Compound, Space group, System, measured, Method, Remark, Result
CoNi2Si6, Immm, -, -, RPBE, -, electronic density of states near the Fermi level (within about 0.2 eV) 0.144 states/eV per atom
CaZnBiF (100), P4/nmm, 6.3 Å thick film, -, r2SCAN+SOC, doubtful: it includes the strain energy of another functional's geometry, surface energy γ 0.5 J m-2
HfZrTiN3 (010), Imm2, 4.4 Å thick film, -, r²SCAN, -, vacuum work function 2.6 eV
SiPb, P63mc, -, -, LDA, -, electronic density of states near the Fermi level (within about 0.4 eV) 0.083 states/eV per atom
ZnCd2Hg3S3Te3 (010), Cm, 6.5 Å thick film, -, HSE06, -, CBM depth below vacuum 4.1 eV
Co2CuAl (001), C2/c, 6.2 Å thick film, -, EAM (force field), -, surface energy γ 1.5 J m-2
InP, P4/nmm, "sheet, 2-layer stack", -, Vashishta (force field), doubtful: it includes the strain energy of another functional's geometry, cleavage energy 1.8 J m-2
ZrTaIr2Si2, Pmn21, -, -, PBE, -, lattice constant a 3.884 Å; lattice constant b 6.496 Å; lattice parameter c 7.387 Å; ρ 12.70 g/cm3; mean NN distance 2.532 Å; minimum interatomic distance 2.420 Å
α-MoCl3, C2/m, "sheet, 1 layer", -, LDA, -, net magnetization 0.2 μB per atom
orthorhombic NiGe (001), -, 8.6 Å thick film, -, r²SCAN, -, vacuum work function 4.6 eV
InGaS2, P63mc, biaxially strained by +1.5% in the (0001) plane, -, PBE+D3(BJ), -, lattice constant a 3.777 Å; lattice parameter c 15.73 Å
ZrTiO4, Pmc21, -, "ZrTiO4 (alloy, Pbcn): band gap = 3.65 eV (diffuse reflectance at room temperature)", r2SCAN0, -, calculated Eg 5.5 eV
Ga2AlPAs2, P3m1, "Sn substituting for As (next to 4 Ga), 1-in-8 replacement", -, r²SCAN, "doubtful: the moment doesn't fit the electron count, so bands are partly filled on this k-mesh", total magnetic moment per cell 0.556 Bohr magnetons; maximum site-projected spin moment 0.068 Bohr magnetons
BaIn4, I4/mmm, "neutral interstitial In, supercell size: 25 atoms, chemical potential limit: Ba-rich", -, SevenNet-l3i5 (machine-learned potential), -, defect formation enthalpy ΔHf 1.4 eV
pyrite-type IrO2 (110), -, 3.4 Å thick film, -, r²SCAN, -, electronic density of states near the Fermi level (within about 0.2 eV) 0.293 states/eV per atom
MgScAlO4, R3m, "(11-20) surface, 8.1 Å film", -, LDA, -, calculated Eg 3.6 eV